Calculated properties

formula, space group, case, functional, remark, result, measured
RuCo2NiAl4, P4/mmm, -, PBEsol, -, bulk modulus 192 GPa, -
ordered GeSe0.75Te0.25, "Pm, #6", -, GW (G0W0 from r2SCAN), -, calculated lowest direct bandgap 1.022 eV, -
Nb7Ti, I4/mmm, -, r2SCAN, -, bulk modulus 165 GPa, -
Sc2HfZr3Zn6, "I4mm, #107", -1% biaxial strain in the (001) plane, PET-OMat-S (machine-learned potential), -, V/N 18.5 Å3/atom, -
SrNbPS2, P4/mmm, -, SevenNet-l3i5 (machine-learned potential), -, V/N 23.1 Å3/atom, -
TiNiCu2, "P21/m, #11", -, SCAN, doubtful: it includes the strain energy of another functional's geometry, ΔE (vs. P4/nmm phase) 45.25 meV/atom, -
hexagonal CdTe, -, -, mTASK, -, hole eff. mass (directional harmonic avg.) 0.289 m₀, CdTe (F-43m): hole mass 0.72 mₑ (of the heavy hole)
AlNb2Mo, "Fm-3m, #225", -, rSCAN, -, density of states within about 0.2 eV of the Fermi energy 1.048 states/eV per atom; mean Fermi velocity ⟨v_F⟩ 3.040 10⁵ m/s, -
LiIn5S4Se4, "P-42m, #111", -, PBEsol, -, ρ 4.696 g/cm^3; avg. NN distance r_NN 2.495 angstrom; a-axis lattice constant 5.633 angstrom; c-axis length 11.43 angstrom; avg. NN distance at the Li site (4 neighbors) 2.438 angstrom, -
HfMn3Ga8, "P3m1, #156", at 3 GPa, r2SCAN, -, dilatation ΔV/V -3.316 %, -
KGaGeO4, I-4, -, r2SCAN, -, V/N 16.4 Å3/atom, -
Y6ScGaN8, "P2/m, #10", -, revTPSS, doubtful, average electron effective mass 0.19 m₀, -
ordered Hf0.25Ti0.75O2, "P422, #89", -, HSE06, -, V/N 9.8 Å3/atom, -
Zr5S4, I4/m, at 10 GPa, r2SCAN, -, a-axis lattice constant 9.861 angstrom; c-axis length 3.477 angstrom; ρ 5.740 g/cm^3; avg. NN distance r_NN 2.607 angstrom; shortest S nearest-neighbour distance 2.595 angstrom; distance from S to its farthest first-shell neighbor 2.706 angstrom, -
Pd6AuAl2, Fmmm, -, MACE-MPA-0 (machine-learned potential), -, arithmetic mean of the Voigt and Reuss shear moduli 42.83 GPa; E_Hill 117.1 GPa; Poisson's ratio from the Hill-averaged bulk and shear moduli 0.367; v_L (polycrystal) 4.363 km s⁻¹; polycrystalline transverse sound velocity 2.000 km s⁻¹; Debye characteristic temperature from elastic data 270.1 K, -
VCl3, -, sheet, r2SCAN, -, a-axis lattice constant 6.045 angstrom; avg. NN distance r_NN 2.385 angstrom; thickness between the outermost atoms 2.695 angstrom, -
Ca2ScBiSn2O9, "Cmmm, #65", -, r2SCAN, -, median energy of optical transitions 6.848 eV, -
VWSe3Te, "C2/m, #12", -, PBEsol+DMFT, -, calculated bandgap 0.00 eV, -
C3ClN, P21/m, -, rev-vdW-DF2, -, average electron effective mass 1.15 m₀, -
W3MoCu2Al10, "P4/mmm, #123", +0.5% biaxial strain in the (001) plane, TM, "doubtful: the average over energy may be far from the value at the Fermi level itself, and can even change the other way", density of states within about 0.4 eV of the Fermi energy 0.164 states/eV per atom, -
ZrMoWO8, "Cm, #8", "+1.5% uniaxial strain along [010], other dimensions held", evGW0@PBEsol, -, calculated bandgap 4.95 eV, -
Sr3Mn2O5, "Cmmm, #65", -, PBEsol+DMFT, -, long-time d-shell moment in the paramagnet (maximum over sites) 4.648 Bohr magnetons; maximum equal-time d-shell moment 4.687 Bohr magnetons, -
C3H3BrN2O3, "P21/m, #11", +0.5% biaxial strain in the (100) plane, MACE-MPA-0+D3(BJ) (machine-learned potential), -, V/N 13.3 Å3/atom, -
CaTiH6, R-3, -, PBEsol, -, frequency of the lowest Γ-point optical mode (negative values denote imaginary frequencies) -1241 cm-1; real refractive index (193 nm) 1.349; Im(ñ) at 193 nm 1.007, -
Ta2NiAs, P21/m, -1% biaxial strain in the (100) plane, r2SCAN, -, V/N 15.1 Å3/atom, -
Cd3Zn2Te5, I-4m2, -, PBEsol, -, average electron effective mass 0.07 m₀, -
Sc3Pd2GaSn3, P-6, -, MACE-MPA-0 (machine-learned potential), -, bulk modulus 88 GPa, -
Pb3SnZnTe5, "R3m, #160", -, PBEsol, -, V/N 30.6 Å3/atom, -
monoclinic Y2O3, -, +1.5% biaxial strain in the (010) plane, r2SCAN, -, calculated bandgap 4.50 eV, unstrained Y2O3 (Ia-3): band gap 5.6 eV (approximate value)
CoPS, P21/c, -, mBEEF, -, onset of the high-absorption region (α ≥ 10/μm) 1.875 eV; reflectivity at 589 nm 45.41 %; real refractive index (589 nm) 4.888; Im(ñ) at 589 nm 1.071; real refractive index (193 nm) 2.095; Im(ñ) at 193 nm 2.167, -
UAsSe, "I4/mmm, #139", -, PBEsol, without LO-TO splitting, highest Γ-point phonon frequency 202 cm-1, -
PdO2F, "C2221, #20", -1.5% biaxial strain in the (010) plane, PBEsol, -, calculated bandgap 0.00 eV, -